Calculated properties

At the DFT-PBEsol level, Al2BaSe4 (No. 66) shows a volume per atom of 28 Å^3/atom. At the HISS level, Cu2BaSi (No. 12) shows a volume per atom of 22 Å^3/atom. According to MACE-MPA-0 (machine-learned potential), ordered Mg0.8Zn0.2S0.8Te0.2 (No. 8) has a volume per atom of 25 Å^3/atom. According to r2SCAN+SOC, AlRu2La2 (No. 15) has a volume per atom of 22 Å^3/atom. According to DFT (r2SCAN), Ni3PtSi4 (No. 11) has a volume per atom of 13 Å^3/atom. At the SG4 level, ordered Ti3Mo1.5W0.5Rh (No. 107) shows a volume per atom of 15 Å^3/atom. At the hybrid DFT (HSE06) level, HfTiCrSi2 (Cmmm) shows a volume per atom of 15 Å^3/atom. At the HSE06+D3 level, ScSbSe3 (No. 11) shows a volume per atom of 27 Å^3/atom. At the SevenNet-l3i5 (machine-learned potential) level, PbCdAg2Te4 (No. 42) shows a volume per atom of 36 Å^3/atom. At the WC level, wurtzite-derived zinc antimony nitride shows a volume per atom of 13 Å^3/atom. According to SevenNet-0 (machine-learned potential), CuAuYMg (No. 216) has a volume per atom of 20 Å^3/atom. At the r2SCAN+rVV10 level, Pd6ScGe2 (No. 189) shows a volume per atom of 15 Å^3/atom. According to DFT (r2SCAN), chrome carbide (Cr3C2) (No. 167) has a volume per atom of 9 Å^3/atom. In the lab, Cr3C2 (Pnma) shows a volume of 8.98 Å³/atom (diffraction). According to SevenNet-0 (machine-learned potential), Mn2ZrB2 (No. 139) has a volume per atom of 11 Å^3/atom. According to DFT (r2SCAN), YLuNBi (No. 129) has a volume per atom of 23 Å^3/atom. At the PET-OMAD-S (machine-learned potential) level, W3SiO8 (No. 71) shows a volume per atom of 10 Å^3/atom.